Zn₅S₂Se₃ in Imm2, #44 (+1.2% [010] uniaxial strain) was studied in r2SCAN meta-GGA, where its longest distance from S to its first shell of neighbours equals 2.358 Å and its mean transverse strain equals -0.352 %.
TaN in P-62m (-0.8% biaxial strain in the (0001) plane) was studied in r²SCAN+D3(BJ)+SOC, where its volume equals 11 Å³ per atom. In experiments on unstrained TaN (P-62m), the volume is 11.34 Å³/atom (diffraction).
Rb₄H₂ClBr in P2/m, #10 (at 6 GPa) was studied in MN15, where its calculated band gap equals 5.7 eV.
SrSiN2 in Cmce was studied in DFT (PBEsol), where its hole mass (harmonic mean over directions) equals 0.876 m_e.